First-principles data

wurtzite ZnO in P6_3mc by DFT-LDA → atomic volume 11.4 A^3/atom; vs experiment: volume = 11.90 Å³/atom (298 K, diffraction)
rutile SnO2, initial symmetry Pnnm by DFT (PBEsol) → atomic volume 12.2 A^3/atom; vs experiment: volume = 11.92 Å³/atom (diffraction)
AlMoWTi in F-43m by EAM (force field) → atomic volume 17.0 A^3/atom
GaSrSiH in P3m1, (0001) in-plane biaxial strain of +2% by r²SCAN+D3(BJ) → atomic volume 19.0 A^3/atom; vs experiment: unstrained GaSrSiH (P3m1): volume = 19.00 Å³/atom (diffraction)